Calculated properties

WC gives SnPbSc2O6 in R3, #146 a computed minimum direct band gap of 2.318 eV.

HSE06 hybrid DFT gives ordered Rb0.5Na0.5ScS2 in P-6m2, #187 a computed minimum direct band gap of 3.560 eV.

rVV10 predicts that GaTlSSe in P63mc, #186 ((0001)-plane biaxial strain: +1.2%) (remark: doubtful: the gap is so narrow that the bands may be crossed or inverted) has a computed minimum direct band gap of 0.110 eV.

HSE06 hybrid DFT predicts that ordered CsNaCdTe1.5Se0.5 in C2, #5 has a computed minimum direct band gap of 2.036 eV.

evGW0@r2SCAN gives Zr2HfBa3O9 in P-3m1, #164 (+2.25% [0001]/[11-20] shear strain) a computed minimum direct band gap of 5.216 eV.

HLE17 gives ZnYNS in R-3m, #166 a computed minimum direct band gap of 1.448 eV.

HSE06 hybrid DFT predicts that Mg5HgS3Se3 in P3m1, #156 has a computed minimum direct band gap of 2.242 eV.

r2SCAN+rVV10 predicts that Sr3MoO6 in C2/m has a computed minimum direct band gap of 2.842 eV.

AM05 gives Te in P3121, #152 a computed minimum direct band gap of 0.332 eV. When it is measured, the band gap is 0.34 eV (hexagonal).

rev-vdW-DF2 predicts that Mg2Ga2S3Te2 in P-3m1 has a computed minimum direct band gap of 1.765 eV.

HSE06 hybrid DFT gives Mg2Cd3STe4 in R3m a computed minimum direct band gap of 1.764 eV.

r2SCANh predicts that RhLiS2 in P-3m1, #164 has a computed minimum direct band gap of 2.006 eV.

DFT-LDA predicts that InLiS2 in P3m1, #156 has a computed minimum direct band gap of 2.427 eV. As measured, InLiS2 (orthorhombic, Pna21) has a band gap of 3.57 eV (direct).

HSE06 hybrid DFT gives MgCaS2O8 in P-3m1, #164 a computed minimum direct band gap of 7.840 eV.

DD-RSH-CAM predicts that SnZnSeO6 in P312, #149 has a computed minimum direct band gap of 4.530 eV.

HSE06 hybrid DFT predicts that CdK2SiSe4 in I-42m, #121 has a computed minimum direct band gap of 2.388 eV and a hole effective mass (harmonic mean over directions) of 1.239 m₀.

DD-RSH-CAM gives Mo2HfO8 in P-3m1, #164 ((0001)-plane biaxial strain: -3.6%) a computed minimum direct band gap of 6.550 eV.

DD-RSH-CAM predicts that high-temperature tetragonal NbPO5 ((100)-plane biaxial strain: -0.8%) has a computed minimum direct band gap of 7.066 eV.

r2SCAN+D3(BJ)+SOC predicts that Cs2ZrCl6 in P-3m1 has a computed minimum direct band gap of 4.059 eV. Measurements on Cs2ZrCl6 (Fm-3m) find an optical gap of 4.77 eV (nanostructure, UV-visible absorption onset).

HSE06 hybrid DFT gives YBaTe2F in P4/mmm, #123 (same cell size and shape as BaYSe2F) a computed minimum direct band gap of 1.525 eV.

HSE06 hybrid DFT predicts that CdZnSi2SbP3 in P1 (at 8 GPa) has a computed minimum direct band gap of 1.460 eV.

WC gives OsSrRb2O6 in Fm-3m, #225 (same cell size and shape as K2SrOsO6) a computed minimum direct band gap of 0.961 eV.

HSE06 hybrid DFT predicts that VLuS4 in C2/c, #15 (same cell size and shape as LuNbS4) has a computed minimum direct band gap of 0.778 eV.

HSE06 hybrid DFT predicts that Sn2Ca6O in Fm-3m, #225 has a computed minimum direct band gap of 0.846 eV.